Calculated properties

BLYP gives SrAu2Zn2 in Fmmm a density of electronic states g(E) within roughly 0.4 eV on either side of the Fermi level of 0.425 states/eV per atom.

DFT (PBEsol) gives CsGaSe2 in C2/c a calculated min. direct gap of 2.504 eV.

DFT (r2SCAN) gives Ta2O5 (ditantalum pentoxide) in Cmmm a lowest optical phonon frequency at Γ (imaginary shown as negative) of -33.77 cm^-1.

DFT (r2SCAN) gives Na3Tl2InO6 in C2/m a calculated density of 7.284 g/cm3, an average distance from each atom to its closest neighbor of 2.278 Å, a unit-cell parameter a of 5.762 Å, a lattice constant b of 9.973 Å, a c-axis length of 5.793 Å and an angle between the a and c axes of the conventional cell of 109.4 degrees.

TM gives Sn3O4 in P21/c (+1% uniaxial strain along [001]) a calculated band-gap energy of 1.77 eV. When Sn3O4 (P21/c) is measured, the band gap is 2.61 eV (nanostructure, diffuse reflectance).

DFT (PBEsol) predicts that WGe2 (tungsten digermanide) in I4/mmm has a volume of 14.9 Å^3/atom.

DFT (LDA) gives Ru2Ag in P-6m2 a density of electronic states g(E) within roughly 0.2 eV on either side of the Fermi level of 0.908 states/eV per atom, a largest atomic spin magnetic moment of 0.000 μB and a spin polarization near E_F of -2.83 %.

r2SCAN+D3(BJ) gives Lu2Ge2O7 in C2/m (remark: doubtful) a direction-averaged hole mass m_h (harmonic mean) of 2.713 mₑ.

DFT (r2SCAN) gives RbCdClBr2 in P21/m (+1.5% biaxial strain in the (001) plane) (remark: without LO-TO splitting) a highest Γ-point phonon frequency of 258 cm^-1.

DFT (PBEsol) predicts that MgZnSeS in P1 (-2.4% biaxial strain in the (001) plane) has a total (electronic + ionic) dielectric constant of 10.1.

DFT (LDA) gives Ca3PbF8 in Pm-3m (+1.6% equibiaxial strain in (001)) a calculated band-gap energy of 4.70 eV.

optPBE-vdW predicts that GeSb2Se2Te2 in R-3m has a ΔE_f of -0.05 eV per atom.

SCAN+rVV10 gives BaPbCdO2Cl2 in Cm a ΔE_f of -1.96 eV per atom.

OFR2 predicts that TiNbAl in P63/mmc (+1.2% shear strain between [11-20] and [1-100]) has a density of electronic states g(E) within roughly 0.2 eV on either side of the Fermi level of 0.446 states/eV per atom, a strain-induced change in total energy of 0.630 meV/atom and a τ of 0.998 GPa.

DFT (PBEsol) gives Ca6Se5 in C2/m a Voigt–Reuss–Hill shear modulus of 29.56 GPa, a polycrystalline Young's modulus (Hill) of 72.51 GPa, a highest Γ-point phonon frequency of the simulation cell of 243.5 cm^-1, a Poisson's ratio (Hill) of 0.226, a polycrystalline longitudinal sound velocity of 4.859 km/s and a v_t (polycrystal) of 2.890 km/s.

PBEsol+D3(BJ) gives Al4BNSb4 in R3m (remark: doubtful: it includes the strain energy of another functional's geometry) a ΔE_f of 0.18 eV per atom.